{"formula": "gallium(III) phosphate (GaPO4)", "sg": "C2221", "measured": "volume = 13.89 Å³/atom (diffraction)", "xc": "DFT-r2SCAN", "average volume per atom [Å³/atom]": 14.0}
{"formula": "CaLaI5", "sg": "Cmcm", "xc": "r2SCAN+rVV10", "average volume per atom [Å³/atom]": 40.9}
{"formula": "Ti6InSb", "sg": "Amm2", "xc": "DFT-r2SCAN", "average volume per atom [Å³/atom]": 18.0}
{"formula": "T2-Ta5SiB2", "sg": "I4/mcm", "xc": "DFT-r2SCAN", "average volume per atom [Å³/atom]": 13.9}
{"formula": "Y3TaN4", "sg": "Cmmm", "xc": "DFT-r2SCAN", "average volume per atom [Å³/atom]": 13.2}
{"formula": "C14 VBe2", "sg": "P63/mmc", "xc": "DFT-r2SCAN", "average volume per atom [Å³/atom]": 9.7}
{"formula": "V4MoMn", "sg": "P4/mmm", "xc": "DFT-r2SCAN", "average volume per atom [Å³/atom]": 13.4}
{"formula": "chalcopyrite cadmium silicon diarsenide", "xc": "DFT-r2SCAN", "average volume per atom [Å³/atom]": 23.9}
{"formula": "hafnium metal (Hf)", "sg": "Fm-3m", "measured": "Hf (P63/mmc): volume = 22.35 Å³/atom (diffraction)", "xc": "DFT-r2SCAN", "average volume per atom [Å³/atom]": 22.4}
{"formula": "Ag2InGaS4", "sg": "I-4", "xc": "DFT-r2SCAN", "average volume per atom [Å³/atom]": 23.0}
{"formula": "SrBiS2F", "sg": "P4/nmm", "measured": "volume = 22.98 Å³/atom (300 K, diffraction)", "xc": "r2SCAN+rVV10", "average volume per atom [Å³/atom]": 22.6}
{"formula": "alpha′-FeCo", "measured": "volume = 11.66 Å³/atom (diffraction)", "xc": "DFT-r2SCAN", "average volume per atom [Å³/atom]": 11.4}
{"formula": "Fe12GaSi3", "sg": "R-3m", "xc": "DFT-r2SCAN", "average volume per atom [Å³/atom]": 11.4}
{"formula": "Ta2NiBe16", "sg": "R3m", "xc": "DFT-r2SCAN", "average volume per atom [Å³/atom]": 8.8}
{"formula": "Ta2Te3", "sg": "C2/m", "measured": "volume = 25.83 Å³/atom (diffraction)", "xc": "r2SCAN+rVV10", "average volume per atom [Å³/atom]": 26.5}
{"formula": "chalcopyrite BeSiAs2", "xc": "DFT-r2SCAN", "average volume per atom [Å³/atom]": 19.0}